compound; symmetry; functional; volume [Å³ per atom]; measured
Mg3Ga2Se6; P1; r2SCAN+rVV10; 25.5; -
Bi12MnIn3O28; #1; DFT (r2SCAN); 14.4; -
NH4PbCl3; Pnma; r2SCAN+rVV10; 16.4; -
VNiGa; P4mm; DFT (r2SCAN); 12.7; -
defect chalcopyrite ZnIn2Te4; -; DFT (r2SCAN); 34.4; -
YCuSn; #186; DFT (r2SCAN); 21.5; -
Y2Pt4Ga3; #64; DFT (r2SCAN); 17.8; -
HfMoZn4; #216; DFT (r2SCAN); 14.7; -
Ga8BiAs7; F-43m; DFT (r2SCAN); 23.8; -
B-Ta2O5; -; DFT (r2SCAN); 12.0; Ta2O5 (Pmmm): volume = 12.73 Å³/atom (diffraction)
SmMgPd; #189; DFT (r2SCAN); 22.4; -
Pt3Bi2S2; #199; DFT (r2SCAN); 21.9; volume = 21.25 Å³/atom (diffraction)
TbAuIn2; #63; DFT (r2SCAN); 22.9; -
InS2; C2/m; r2SCAN+rVV10; 22.7; -
h-MgO; P63/mmc; r2SCAN+rVV10; 10.9; MgO (Fm-3m): volume = 9.44 Å³/atom (diffraction)
Ba2ZnSe3; #62; r2SCAN+rVV10; 29.5; -